DFT results

1. hexagonal-diamond Ge (P63/mmc): GGA-PBEsol (remark: without LO-TO splitting) top zone-centre optical mode 289 cm-1 [expt.: highest zone-centre phonon 299 cm⁻¹ (4-layer polytype, powder, Raman)]
2. ordered Hf0.5Ti0.5MoSi2 (No. 6): PET-OMat-S (machine-learned potential) (remark: without LO-TO splitting) top zone-centre optical mode 432 cm-1